First-principles data

Within MACE-MPA-0 (machine-learned potential), KTiZr2O6 (Amm2) (remark: doubtful: it relaxed to a cell whose proportions differ from the given one's by over 8%) is found to have a ΔHf of -3.0 eV/atom.

a ReGe2(100) slab (C2/m) (12.0 Å slab) was studied in r²SCAN, where its surface energy per unit area equals 1.7 J/m².

Mg2TiSnO6 (R3) was studied in PBEsol (remark: doubtful), where its mh* (harmonic average over directions) equals 1.727 m_0.

Within HSE06, cubic sodium tetraselenoantimonate is found to have a computed gap between the highest occupied and lowest unoccupied levels of 1.849 eV.

NaBi (P4/mmm) was studied in PBE+D3, where its D(E) averaged from about 0.2 eV below to about 0.2 eV above EF equals 0.383 states/eV per atom and its Fermi-surface average of vF equals 10.12 10⁵ m/s.

A sheet of 2H-WTe2 (P63/mmc) (3 layers) was studied in PBE, where its conduction band minimum below the vacuum level equals 3.7 eV.

Within r2SCAN+rVV10, a sheet of tetradymite-type Bi2Se2Te (layer count 1) is found to have a conduction band minimum below the vacuum level of 4.7 eV.

BaCa3Zr4O12 (P-42m) was studied in r²SCAN, where its conduction-band effective mass equals 0.89 m_0.

Within PBEsol, wurtzite germanium carbide is found to have a total (electronic + ionic) dielectric constant of 11.

Within MACE-MPA-0 (machine-learned potential), SnGeSi10 (Pm) is found to have a bulk modulus B of 80 GPa.

Y2ScAl3N6 (C2/m) was studied in r2SCAN+rVV10, where its ΔHf equals -1.6 eV/atom.

The (100) surface of HfO2 (P42/nmc) (16.2 Å film) was studied in PET-MAD-S 1.6 (machine-learned potential), where its surface energy per unit area equals 1.5 J/m².

Within AM05, Al3BP4 (P-43m) is found to have an atomic volume of 18 Å3/atom.

Co3In2S2 (R-3m) was studied in r²SCAN (remark: doubtful), where its D(E) averaged from about 0.4 eV below to about 0.4 eV above EF equals 0.616 states/eV per atom.

WMo2 (Fmmm) was studied in r²SCAN, where its atomic volume equals 16 Å3/atom.

an Al2Cu(10-10) slab (P-3m1) (7.5 Å slab) was studied in PBE, where its surface energy per unit area equals 1.0 J/m².

Within PBE, a Ti2CN(11-20) slab (R-3m) (6.1 Å slab) is found to have a work function of 3.7 eV.

The (110) surface of CoAl6 (Immm) (11.3 Å film) was studied in PBEsol, where its D(E) averaged from about 0.2 eV below to about 0.2 eV above EF equals 0.458 states/eV per atom.

a TiNbRu4Al2(11-20) slab (R-3m) (8.6 Å slab) was studied in r²SCAN, where its work function equals 4.6 eV.

Within r²SCAN, a monoclinic InGaO3(100) slab (6.4 Å slab) is found to have a computed energy band gap of 2.6 eV. Experiment gives bulk InGaO3 (β-Ga2O3 type, C2/m) a band gap of 3.3 eV (approximate).

The (10-10) surface of CsRbCl2 (P-3m1) (16.0 Å film) was studied in PBEsol, where its mean nearest-neighbour (NN) spacing equals 3.251 Å, its distance between the top and bottom atomic planes of the slab equals 14.03 Å and its minimum distance between any two atoms equals 3.147 Å.

Within PBE, face-centered cubic elemental lithium is found to have a D(E) averaged from about 0.4 eV below to about 0.4 eV above EF of 0.509 states/eV per atom, a direction-averaged Drude plasma frequency of 6.653 eV and a ρ × λ (directional average) of 9.340 10⁻¹⁶ Ω m². Experiment gives Li (Im-3m) a plasma energy of 6.4 eV (Drude fit to optical data).

Within PBEsol, an AlCu(110) slab (P4/mmm) (6.0 Å slab) is found to have a surface energy per unit area of 1.4 J/m².

an ordered Ge0.25Si0.75(110) slab (Pmn21) (10.4 Å thick hydrogen-passivated film) was studied in HSE06@PBE, where its computed energy band gap equals 1.9 eV.